At the SG4 level, intermetallic In₄Sn (space group C2/m) shows a density of states within about 0.4 eV of the Fermi level of 0.458 states/eV per atom.
At the LDA level, intermetallic Fe₂CoIr₆ (space group P3̄1m) (+4.5% biaxial strain in the (0001) plane) shows a density of states within about 0.2 eV of the Fermi level of 1.166 states/eV per atom, a spin polarisation near the Fermi level of -10.32 %, a largest spin moment on one atom of 2.359 μB, an energy relative to the unstrained cell of 103.8 meV/atom and a mean in-plane stress, positive in tension of 25.68 GPa.
According to r2SCAN, intermetallic Ta₄W₂Ru₃ (space group P3̄m1) has a density of 16.07 g/cm³, a mean distance to the nearest neighbour of 2.683 Å, a lattice constant a of 4.495 Å, a lattice constant c of 8.235 Å and a mean distance from the Ru site to its first shell of neighbours of 2.894 Å.
At the PBEsol level, LuRhF₆ (lutetium rhodium fluoride) (space group R3̄) (remark: doubtful: two programs disagree under PBEsol) shows a hole mass (harmonic mean over directions) of 4.444 m_e.
According to B1WC, Zn2PN3 (space group Cmc21) (+2% biaxial strain in the (010) plane) has a computed band gap of 3.80 eV. Measurements on unstrained Zn2PN3 (Cmc21) find a band gap of 3.8 eV (powder, 295 K, diffuse reflectance).
At the PBEsol level, Pt₂B (platinum boride) (space group P6₃/mmc) (+1.5% biaxial strain in the (0001) plane) (remark: without LO-TO splitting) shows a top optical phonon of 521 cm⁻¹.
According to PET-OMat-S (machine-learned potential), S₂Se₂Sn₅Te (space group R3m) (+2.4% biaxial strain in the (10-10) plane) has a lowest optical phonon at the zone centre (negative if imaginary) of 25.65 cm⁻¹.
At the RS-DDH level, AgCNO (space group Cmcm) shows a computed band gap of 3.99 eV. Measurements on it find an optical gap of 4.0 eV (optical).